Calculated properties

According to r²SCAN, Ag3Mn3VS8 (silver manganese vanadium sulfide) (R-3m) has a silver site moment of -0.05 μB, a manganese site moment of 3.76 μB and a vanadium site moment of 1.60 μB. At the r²SCAN+rVV10 level, iridium ditelluride (C2) shows an unscreened Drude plasma frequency ħω_p of 2.98 eV, a minimum principal-axis bare plasma energy ħω_p,min of 1.27 eV, a lowest plasmon excitation energy of 19.80 eV, an opaque-surface solar absorptance α_sol of 49 %, a daylight transmittance of a 10 nm film of 25 % and a width of the hyperbolic frequency range of 0.00 eV. In the lab, IrTe2 (P-3m1) shows a plasma energy of 4.84 eV (single crystal, in the basal plane, 300 K, reflectance).